Calculated properties

* La6LuScO2 (No. 225), -1% biaxial strain in the (001) plane: hybrid DFT (HSE06) volume per atom 27 Å^3/atom
* CaAuF5 (No. 2), +1% biaxial strain in the (001) plane: DD-RSH-CAM calculated min. direct gap 8.912 eV
* SrBi2ZrO6 (R3), at 8 GPa: hybrid DFT (HSE06) calculated band-gap energy 4.1 eV
* Pt2CuAl (No. 139): OFR2 electronic density of states near the Fermi level (within about 0.2 eV) 0.242 states/eV per atom, average Fermi velocity 9.524 10⁵ m/s
* AlSiTe (No. 166): DFT (LDA) calculated min. direct gap 1.080 eV
* Cs4BeSb2 (No. 166): hybrid DFT (HSE06) calculated band-gap energy 1.6 eV
* Fe3PbSb2 (No. 187): DFT (PBEsol) volume per atom 18 Å^3/atom
* Cs2SrMnI2Br4 (No. 139): M06-SX magnetization M 0.5 Bohr magnetons per atom
* Y2ZnIn (No. 225), +1.5% biaxial strain in the (110) plane, other dimensions held: r²SCAN+SOC electronic density of states near the Fermi level (within about 0.2 eV) 0.651 states/eV per atom, average Fermi velocity 3.788 10⁵ m/s, strain-induced change in total energy 5.272 meV/atom, direction-averaged in-plane stress σip (positive for tension) 2.214 GPa
* corundum vanadium(III) oxide, -2% biaxial strain in the (10-10) plane: hybrid DFT (HSE06) (remark: doubtful) calculated band-gap energy 1.1 eV; vs observed: unstrained V2O3 (monoclinic, antiferromagnetic insulator, C2/c): band gap 0.75 eV (single crystal, optical conductivity)
* Rb3Ag3Sb2 (No. 166), on the lattice of Cs3Ag3Sb2: DFT (PBEsol) calculated min. direct gap 1.290 eV
* Al3P2As (No. 119), +1% biaxial strain in the (110) plane: DFT (PBEsol) ε⊥ (normal to the (110) plane) -1.040 %
* CaZnSi3 (No. 107): N12 electronic density of states near the Fermi level (within about 0.2 eV) 0.276 states/eV per atom
* ZrMoSe4 (Pmmn): GFN1-xTB (tight binding) (remark: doubtful: it relaxed to a cell whose proportions differ from the given one's by over 8%) volume per atom 22 Å^3/atom
* ScPdAs (No. 216): DFT (r2SCAN) (remark: doubtful) electron effective mass m* 1.11 m_0
* Cd2Si2P3As (No. 5): DFT (LDA) volume per atom 21 Å^3/atom
* cubic zinc telluride, +4.5% shear strain between [001] and [110]: MACE-MPA-0 (machine-learned potential) strain-induced change in total energy 5.408 meV/atom, shearing stress 1.284 GPa
* arsenic oxychloride (No. 129): BLYP+D3 (remark: doubtful) hole effective mass mh* harmonically averaged over directions 1.216 m_0
* I3F (Cmc21): PBEsol+D3 enthalpy of formation -0.9 eV/atom
* Hf5InPt4 (No. 12): DFT (PBEsol) theoretical density 14.39 g cm⁻³, avg. NN distance rNN 2.688 Å, lattice parameter a 13.78 Å, unit-cell parameter b 4.552 Å, c-axis length 7.840 Å, cell angle beta (conventional cell) 123.0 degrees
* MoSTe (No. 8), -3% uniaxial strain along [010]: HSE06+D3(BJ) calculated min. direct gap 1.601 eV, strain-induced change in total energy 11.69 meV/atom, uniaxial stress σ (positive in tension) -6.435 GPa
* Ti2MoPt (Fm-3m), on the lattice of Hf2MoPt: DFT (PBEsol) (remark: without LO-TO splitting) maximum zone-center phonon frequency (no LO-TO splitting) 204 cm⁻¹
* Ag4CuIn (No. 156): PBEsol+D3(BJ) (remark: doubtful: it includes the strain energy of another functional's geometry) enthalpy of formation 0.1 eV/atom
* ordered In0.5Ga0.5O (No. 156): r²SCAN+D3(BJ) volume per atom 15 Å^3/atom
* Cd2Si2P3Sb (No. 5): HISS calculated min. direct gap 1.743 eV
* BeZnSi2Sb2P2 (No. 5): DFT (PBEsol) hole effective mass mh* harmonically averaged over directions 0.190 m_0, Hill shear modulus 45.37 GPa, Hill Young's modulus EH 112.9 GPa, highest zone-center phonon frequency of the computed cell 509.3 cm⁻¹, excess enthalpy over a mechanical mixture of I-4 BeZnSi2P4 and I-4 BeZnSi2Sb4 74.51 meV/atom, ν (Hill average) 0.245
* alpha-silver aluminum oxide, +0.75% biaxial strain in the (10-10) plane: evGW0@PBEsol calculated min. direct gap 3.703 eV
* ZrMo3B4 (No. 25): optB86b-vdW (remark: doubtful: it includes the strain energy of another functional's geometry) enthalpy of formation -0.6 eV/atom
* RuCuIr2 (Fm-3m): MS-B86bl electronic density of states near the Fermi level (within about 0.2 eV) 1.141 states/eV per atom, average Fermi velocity 2.326 10⁵ m/s, spin polarisation of the electronic states near the Fermi level 12.58 %, largest on-site spin moment 1.454 μ_B
* TiPd2Zn (No. 139): hybrid DFT (HSE06) electronic density of states near the Fermi level (within about 0.2 eV) 0.227 states/eV per atom, average Fermi velocity 3.194 10⁵ m/s
* GaBP2 (No. 156), +0.8% biaxial strain in the (10-10) plane: PBEsol on HSE06 bands + SOC μn (directional avg., T = 300 K) 703.4 cm² V⁻¹ s⁻¹, average in-plane electron mobility at 300 K (strain plane) 878.5 cm² V⁻¹ s⁻¹, μp at 300 K (isotropic average) 714.0 cm² V⁻¹ s⁻¹, mean in-plane hole mobility at 300 K (plane of strain) 433.8 cm² V⁻¹ s⁻¹, hole mobility perpendicular to the strained plane at 300 K 1275 cm² V⁻¹ s⁻¹
* Ca2Ni2Ga (No. 12): DFT (r2SCAN) lattice parameter a 6.702 Å, unit-cell parameter b 8.912 Å, c-axis length 4.051 Å, theoretical density 4.602 g cm⁻³, avg. NN distance rNN 2.638 Å, mean bond length at the Ni site for 10-fold coordination 2.817 Å